Calculated properties

1. La3Ce [Pm-3m]: PET-OMat-S (machine-learned potential) V/N 34.8 Å3/atom
2. C2/c clinoferrosilite (FeSiO3), (001) surface, d_slab = 5.0 Å: LDA maximum atom-resolved spin moment 3.758 Bohr magnetons
3. FeCoO4 [P2/m], two-dimensional (2D) nanosheet, number of layers: 2: r²SCAN+rVV10 mean density of states in a window of roughly ±0.2 eV centred on E_F 0.262 states/eV per atom, spin polarization around the Fermi energy -98.23 %, maximum atom-resolved spin moment 2.220 Bohr magnetons
4. Zr2CN [P4/nmm], (100) surface, 9.8 Å film: LDA mean density of states in a window of roughly ±0.2 eV centred on E_F 0.395 states/eV per atom
5. In2PO5 [P-1]: r²SCAN heat of formation -2.14 eV atom⁻¹
6. GaAlAsBi [R3m]: LDA mean density of states in a window of roughly ±0.2 eV centred on E_F 0.100 states/eV per atom
7. alpha-GeSe [Pnma], two-dimensional (2D) nanosheet, number of layers: 4: LDA IP 4.79 eV; vs measured: GeSe (orthorhombic layered, Pnma): ionisation energy 5.48 eV (XPS)
8. Al8Te2Se3S3 [Cm]: r²SCAN+D3(BJ) V/N 25.3 Å3/atom
9. V [Im-3m]: PBEsol V/N 12.9 Å3/atom; vs measured: volume 13.72 Å³/atom (diffraction)
10. MnP-type ZrTe: PET-MAD-S 1.6 (machine-learned potential) heat of formation -1.05 eV atom⁻¹
11. IrTeSe [Cm]: r²SCAN mean density of states in a window of roughly ±0.4 eV centred on E_F 0.235 states/eV per atom, mixing enthalpy with respect to C2/m IrTe2 and C2/m IrSe2 20.10 meV atom⁻¹
12. Sr4ZrTi3O12 [Im-3m]: PBE+U (remark: doubtful: it includes the strain energy of another functional's geometry) mixing enthalpy with respect to Pm-3m SrTiO3 and Pm-3m SrZrO3 7.819 meV atom⁻¹
13. Ga2AlP3 [Imm2], (100) surface, d_slab = 3.9 Å: PET-OMAD-S (machine-learned potential) surface formation energy 0.77 J m⁻²
14. Al2SiO5 [Cmcm], (001) surface, d_slab = 9.1 Å: PBEsol calculated minimum direct energy gap 5.271 eV; vs measured: bulk Al2SiO5 (Pnma): band gap 9.1 eV (single crystal, XPS valence edge plus core-level electron energy loss onset)
15. HfO2 [Pca2_1], (100) surface, d_slab = 7.8 Å: PBE electron affinity 3.30 eV; vs measured: HfO2 (phase not stated): electron affinity 2.5 eV
16. Al2NP [R3m], (11-20) surface, 5.2 Å film: HSE06 calculated VBM–CBM gap 1.62 eV
17. NaSnN [P6_3mc], In at the Sn position, 1 out of 8: HSE06+D3(BJ) calculated maximum gap around the Fermi energy 1.116 eV, calculated E_gap (HOMO-LUMO) 1.116 eV, cell spin magnetic moment 1 Bohr magnetons, maximum atom-resolved spin moment 0.185 Bohr magnetons
18. Cs2HgO2 [I4/mmm], with -2% equibiaxial strain applied parallel to (001): PBE lattice constant a 4.452 Å, lattice parameter c 14.83 Å; vs measured: unstrained Cs2HgO2 (I4/mmm): a = 4.35, c = 14.51 Å (diffraction)
19. CuInS2 [P6_3/mmc], (11-20) surface, d_slab = 3.9 Å: CHGNet 0.3.0+D3(BJ) (machine-learned potential) surface formation energy 0.31 J m⁻²
20. TiTaSi4 [F222], Zr at the Ti position, 1 out of 6: r²SCAN+D3(BJ)-ATM mean density of states in a window of roughly ±0.4 eV centred on E_F 0.254 states/eV per atom
21. NaMgAs [P4/nmm], (100) surface, 10.9 Å film: rev-vdW-DF2 electron affinity 3.66 eV
22. rutile NiF2 [P4_2/mnm], neutral O interstitial, 24-atom cell, F-rich growth conditions: PBEsol ΔE_f 2.64 eV
23. YAuPb, (110) film, about 10 Å thick: r²SCAN (remark: doubtful) electron work function 3.71 eV
24. Bi3SbTe6, neutral vacancy on the Te sublattice (site 1 of 6) in a sheet, 20 atoms per supercell: PBEsol electron affinity 4.35 eV
25. PbCd5S5Te [Cm]: PET-OMat-S+D3(BJ) (machine-learned potential) heat of formation -0.55 eV atom⁻¹
26. gamma-GaSe, two-dimensional (2D) nanosheet, number of layers: 3: PBE+D3(BJ) cleavage energy 0.31 J m⁻²
27. wurtzite HgS [P63mc]: WC heat of formation -0.31 eV atom⁻¹; vs measured: HgS (phase not stated): formation enthalpy -58.2 kJ/mol (298 K)
28. ZnInAlS4 [R3m]: PBE lattice constant a 3.953 Å, lattice parameter c 32.50 Å
29. CoPd2Ni [Pmm2], (110) surface, d_slab = 4.3 Å: RPBE electron work function 4.82 eV
30. Rb2PdC2 [P-3m1]: revPBE calculated minimum direct energy gap 1.622 eV; vs measured: smallest direct gap 2.77 eV (powder, diffuse reflectance)
31. cotunnite-type CaF2: PBEsol lattice constant a 5.902 Å, b-axis length 3.561 Å, lattice parameter c 6.949 Å; vs measured: a = 6.018, b = 3.614, c = 7.023 Å (single crystal, single-crystal X-ray diffraction, on the paper's own axes)
32. In2SeS [R3m], As at the S position, 1 out of 7: PBE+D3(BJ) lattice constant a 3.989 Å, lattice parameter c 24.20 Å, average distance from the dopant site to its 3 nearest neighbors 2.622 Å, relative change in volume per atom 0.010 %